Computed values

crystal, symmetry, case, theory, remark, result, experimental value
Zr5AgSn3, P63/mcm, "neutral Sn vacancy, 36-atom cell", r2SCAN+SOC, -, density of states N(E) averaged over approximately EF ± 0.4 eV 0.688 states/eV per atom, -
orthorhombic ScIn2S4, Imma, "Sn_In defect (4-fold site), substituted fraction x = 1/8", r2SCAN+D3(BJ)-ATM, -, density of states N(E) averaged over approximately EF ± 0.4 eV 0.289 states/eV per atom, -
monoclinic Ta4MoRuC2N4, Cm, -, DFT-HSE06, -, density of states N(E) averaged over approximately EF ± 0.4 eV 0.262 states/eV per atom, -
hexagonal Fe5Si3, P6_3/mcm, "Ir_Fe defect (8-fold site), substituted fraction x = 1/20", SCAN+rVV10, -, density of states N(E) averaged over approximately EF ± 0.4 eV 0.626 states/eV per atom; near-EF spin polarization -54.77 %; total spin moment per cell 34.01 Bohr magnetons; largest atomic spin magnetic moment 2.208 Bohr magnetons, -
trigonal HfIr3B4, P-3, "neutral v_Ir defect, 48-atom supercell", DFT-PBEsol, -, density of states N(E) averaged over approximately EF ± 0.4 eV 0.242 states/eV per atom, -
monoclinic Mo6MnTe6, C2/m, "neutral Te_Mo defect (site 2 of 3), 26-atom supercell", DFT-HSE06, not the ground state, density of states N(E) averaged over approximately EF ± 0.4 eV 0.191 states/eV per atom; near-EF spin polarization 12.11 %; total spin moment per cell 8.005 Bohr magnetons; largest atomic spin magnetic moment 4.582 Bohr magnetons, -
Mn2FeCoN4, I-4, "Mg substituting for Mn (site 1 of 2), 1 in 8", GAM, -, density of states N(E) averaged over approximately EF ± 0.4 eV 0.716 states/eV per atom, -
orthorhombic Cu3BiS4, Pmn2_1, -, DFT-r2SCAN, -, density of states N(E) averaged over approximately EF ± 0.4 eV 0.640 states/eV per atom, -
cubic ZrNbW4, F-43m, "Hf_Zr defect, substituted fraction x = 1/4", MS1, -, density of states N(E) averaged over approximately EF ± 0.4 eV 0.576 states/eV per atom, -
tetragonal Hf5Fe4Al, P4/mmm, "Zr_Hf defect (site 1 of 3), substituted fraction x = 1/20", DFT-PBEsol, -, density of states N(E) averaged over approximately EF ± 0.4 eV 0.631 states/eV per atom; near-EF spin polarization 27.79 %; total spin moment per cell 3.948 Bohr magnetons; largest atomic spin magnetic moment 0.647 Bohr magnetons, -
tetragonal TiCoNi2, P4/mmm, "Zn_Ni defect, substituted fraction x = 1/16", DFT-PBEsol, -, density of states N(E) averaged over approximately EF ± 0.4 eV 0.773 states/eV per atom; near-EF spin polarization -25.67 %; total spin moment per cell 3.589 Bohr magnetons; largest atomic spin magnetic moment 0.366 Bohr magnetons, -
A15 Mo3Si, Pm-3n, -, optB88-vdW, -, density of states N(E) averaged over approximately EF ± 0.4 eV 0.496 states/eV per atom, -
monoclinic Y3Sc5C2N2S4, Cm, -, DFT-r2SCAN, -, density of states N(E) averaged over approximately EF ± 0.4 eV 0.250 states/eV per atom; mixing energy relative to Y4CNS2 and Sc4CNS2 in the P2/m structure 36.11 meV per atom, -
trigonal Ag3O, P-31m, "neutral v_Ag defect, 24-atom supercell", r2SCAN+D4, -, density of states N(E) averaged over approximately EF ± 0.4 eV 0.359 states/eV per atom, -
fluorite-type PtIn2, -, "Re_In defect, substituted fraction x = 1/16", DFT-HSE06, -, density of states N(E) averaged over approximately EF ± 0.4 eV 0.405 states/eV per atom, -
trigonal NbS, P3m1, "Ce_Nb defect, substituted fraction x = 1/18", DFT-HSE06, -, density of states N(E) averaged over approximately EF ± 0.4 eV 0.546 states/eV per atom, -
tetragonal W2IrRh, I4/mmm, "neutral v_Ir defect, 32-atom supercell", DFT-PBEsol, -, density of states N(E) averaged over approximately EF ± 0.4 eV 0.588 states/eV per atom, -
Nb2WMoSe8, P3m1, "Cr substituting for Nb (site 1 of 2), 1 in 8", rVV10, -, density of states N(E) averaged over approximately EF ± 0.4 eV 0.355 states/eV per atom; near-EF spin polarization -12.80 %; largest atomic spin magnetic moment 2.000 Bohr magnetons, -
tetragonal Hf2Ge, I4/mcm, "Bi_Hf defect, substituted fraction x = 1/16", DFT-r2SCAN, -, density of states N(E) averaged over approximately EF ± 0.4 eV 0.397 states/eV per atom, -
ZrNi4P2, P42/mnm, "Hf substituting for Zr, 1 in 4", DFT-r2SCAN, "doubtful: the average over energy may be far from the value at the Fermi level itself, and can even change the other way", density of states N(E) averaged over approximately EF ± 0.4 eV 0.671 states/eV per atom, -
cubic Mn5Ge3, Im-3m, -, rVV10, -, density of states N(E) averaged over approximately EF ± 0.4 eV 0.926 states/eV per atom; near-EF spin polarization -36.73 %; largest atomic spin magnetic moment 2.058 Bohr magnetons; magneto-crystalline anisotropy energy per atom (positive values indicate an easy axis) 0.000 meV per atom; magneto-crystalline anisotropy energy (MAE) per volume (positive values favour an easy axis) 0.000 MJ/m³; orbital moment of the most magnetic element 0.025 Bohr magnetons, "Mn5Ge3 (P63/mcm): ordered moment = 3.32 μB (for Mn, roughly, the larger of two Mn sites, at 5 K, by neutron diffraction, on a powder); Mn5Ge3 (hexagonal, P63/mcm): magnetic anisotropy constant = 0.42 MJ/m³ (77 K, K1)"
tetragonal V2MoSi2, P4/mbm, -, HISS, -, density of states N(E) averaged over approximately EF ± 0.4 eV 0.410 states/eV per atom, -
cubic HfRu3C, Pm-3m, "neutral v_Ru defect, 40-atom supercell", r2SCAN+SOC, -, density of states N(E) averaged over approximately EF ± 0.4 eV 0.335 states/eV per atom, -
Rb8K4As3P, Imm2, -, DFT-PBEsol, -, density of states N(E) averaged over approximately EF ± 0.4 eV 0.773 states/eV per atom; mixing energy relative to Rb2KAs and Rb2KP in the P63/mmc structure 0.647 meV per atom, -